Simulation summary

- Fe3Pt3Sb2As (space group P-6): optB88-vdW theoretical band gap 0.0 eV
- La₂NiGe₃ (space group Pmm2, #25): DFT (LDA) theoretical band gap 0.0 eV [measured: La2NiGe3 (AlB2-derived hexagonal, P6/mmm): band gap = 0 eV (a metal, no gap)]
- LaPd₂As₂ (space group Fmmm, #69): PBEsol+DMFT theoretical band gap 0.0 eV [measured: LaPd2As2 (collapsed 122 structure): band gap = 0 eV (a metal, no gap)]
- Ca₂PtN₂ (space group I4/mmm, #139): DFT-HSE06 theoretical band gap 0.0 eV
- Ga₂AlNP₂ (space group I-4m2, #119), uniaxial strain ε = +3% along [001]: DFT-r2SCAN theoretical band gap 0.8 eV
- CsRb₃H₄Se₄ (space group P1, #1), uniaxial strain ε = -2% along [100]: DFT-HSE06 theoretical band gap 3.6 eV
- HfNbN (space group Cmmm): DFT-HSE06 theoretical band gap 0.0 eV
- Mg₂Ru₂P (space group P4/mbm, #127): vdW-DF-cx theoretical band gap 0.0 eV
- BeZn₂CdS₄ (space group P-42m, #111), constrained to the BeZn₂CdSe₄ lattice: HISS theoretical band gap 3.2 eV
- ordered Mg₀.₅Zn₀.₅O (space group R3m, #160): GW (G0W0@PBE) theoretical band gap 3.4 eV [measured: Mg0.5Zn0.5O (alloy): band gap = 4.5 eV (film)]
- CsK₂OI (space group P4/mmm, #123): DFT (LDA) theoretical band gap 0.3 eV
- IrRhZnGa (space group F-43m, #216), +3% (110) biaxial strain: DFT-HSE06 theoretical band gap 0.0 eV
- Y₂Hf₂GeSi (space group P4mm, #99), constrained to the Y₂Ti₂GeSi lattice: DFT (LDA) theoretical band gap 0.0 eV
- wurtzite cadmium(II) telluride (space group P6₃mc, #186), uniaxial strain ε = -1% along [0001]: DFT-HSE06 theoretical band gap 1.6 eV [measured: CdTe (P63mc): band gap = 1.47 eV (film, UV-Vis absorption)]
- AgBrCl (space group P21/m), +2% uniaxial strain along [010]: r2SCAN+D4 theoretical band gap 0.0 eV
- NaBa₂TaO₅ (space group Immm, #71): DFT-HSE06 theoretical band gap 4.4 eV
- Ag₃SO₄F (space group P-43m, #215), uniaxial strain ε = -1% along [110]: r2SCAN+D4 theoretical band gap 1.2 eV
- TaAuAl (space group P6₃/mmc, #194): HSE12 theoretical band gap 0.0 eV
- Po₃TeSe₈ (space group P2/m, #10): HSE06+D3(BJ) theoretical band gap 0.7 eV
- Pt₂Au (space group Fmmm, #69): OFR2 theoretical band gap 0.0 eV
- KPS₃ (space group Immm, #71): MS2 theoretical band gap 2.2 eV
- TaFePtPd (space group I-4m2), +1% biaxial strain in the (001) plane: DFT-r2SCAN theoretical band gap 0.0 eV
- CsIrS2 (space group R3m): DFT-PBEsol theoretical band gap 1.3 eV
- Na4Hg4Te3Se (space group Cm): DFT-HSE06 theoretical band gap 1.7 eV
- Y3PdHg2 (space group P-3m1): HSE12s theoretical band gap 0.0 eV
- RuRh4Co5 (space group P4/mmm): r2SCAN+rVV10 theoretical band gap 0.0 eV
- BaSrTe2 (space group P4/mmm), at 1 GPa: MVS theoretical band gap 2.3 eV
- ZrO2 (space group P42/nmc), +2% biaxial strain in the (100) plane: DD-r2SCANH theoretical band gap 6.2 eV [measured: unstrained ZrO2 (tetragonal, P42/nmc): band gap = 5.8 eV]
- Zr4W (space group P-1): DFT-HSE06 theoretical band gap 0.0 eV
- 4H-SiC (space group P63mc), at 10 GPa: MS0 theoretical band gap 2.8 eV [measured: SiC (4H, P63mc) at ambient pressure: band gap = 3.23 eV (300 K)]
- SrCaMo₂O₈ (space group I-4, #82): RS-DDH theoretical band gap 5.9 eV
- CaY₂GeO₆ (space group R-3, #148): DFT-PBEsol theoretical band gap 4.4 eV